Fe (Fm-3m) by PET-OMat-S (machine-learned potential) → longitudinal speed of sound in a polycrystal 5.182 km/s, transverse speed of sound in a polycrystal 3.334 km/s, elastic Debye temperature 500.4 K; vs experiment: Fe (Im-3m): longitudinal speed of sound = 6 km/s (298 K, isotropic average from elastic moduli), transverse speed of sound = 3220 m/s; Fe (phase not stated): Debye temperature = 470 K (low-temperature limit, approximate)
antifluorite Mg2Ge (Fm-3m) by GGA-PBEsol → longitudinal speed of sound in a polycrystal 5.963 km/s, transverse speed of sound in a polycrystal 3.748 km/s, elastic Debye temperature 442.0 K; vs experiment: Debye temperature = 492 K (from elastic constants measured by sound velocities at 80-300 K)
B4N3P (Cm) by GGA-PBEsol → longitudinal speed of sound in a polycrystal 13.72 km/s, transverse speed of sound in a polycrystal 8.777 km/s, elastic Debye temperature 1482 K
VCo3N (Pm-3m) by SevenNet-l3i5 (machine-learned potential) → longitudinal speed of sound in a polycrystal 6.219 km/s, transverse speed of sound in a polycrystal 2.850 km/s, elastic Debye temperature 440.8 K
CdHg3Te4 (P-43m) by LDA → longitudinal speed of sound in a polycrystal 3.027 km/s, transverse speed of sound in a polycrystal 1.355 km/s, elastic Debye temperature 141.0 K
SrPbO3 (Pm-3m), on the lattice of SrTiO3 by GGA-PBE → longitudinal speed of sound in a polycrystal 7.040 km/s, transverse speed of sound in a polycrystal 3.307 km/s, elastic Debye temperature 480.8 K
cubic ZrN by PET-MAD-S 1.6 (machine-learned potential) → longitudinal speed of sound in a polycrystal 7.330 km/s, transverse speed of sound in a polycrystal 4.289 km/s, elastic Debye temperature 615.6 K; vs experiment: Debye temperature = 515 K (calorimetric)
cubic perovskite SrTaO3 (Pm-3m) by rev-vdW-DF2 → longitudinal speed of sound in a polycrystal 6.208 km/s, transverse speed of sound in a polycrystal 3.319 km/s, elastic Debye temperature 468.3 K
CaSrRu2O6 (Fm-3m) by MACE-MPA-0 (machine-learned potential) → longitudinal speed of sound in a polycrystal 6.518 km/s, transverse speed of sound in a polycrystal 3.018 km/s, elastic Debye temperature 437.1 K
rocksalt LaN by GGA-PBEsol → longitudinal speed of sound in a polycrystal 5.619 km/s, transverse speed of sound in a polycrystal 3.140 km/s, elastic Debye temperature 396.5 K; vs experiment: Debye temperature = 300 K (calorimetric)
spinel CdAl2O4 by SevenNet-0+D3(BJ) (machine-learned potential) → longitudinal speed of sound in a polycrystal 7.063 km/s, transverse speed of sound in a polycrystal 3.262 km/s, elastic Debye temperature 497.4 K
parascandolaite (KMgF3) by PET-MAD-S 1.6 (machine-learned potential) → longitudinal speed of sound in a polycrystal 6.917 km/s, transverse speed of sound in a polycrystal 4.095 km/s, elastic Debye temperature 580.8 K; vs experiment: longitudinal speed of sound = 6.683 km/s (perovskite, single crystal, 298 K, Hill average of single-crystal constants, ultrasonic pulse), transverse speed of sound = 3.938 km/s (cubic perovskite, 298 K, Hill average of single-crystal elastic constants, ultrasonic pulse), Debye temperature = 557 K (cubic perovskite, 298 K, from elastic constants, from room-temperature elastic constants, Hill average, ultrasonic pulse)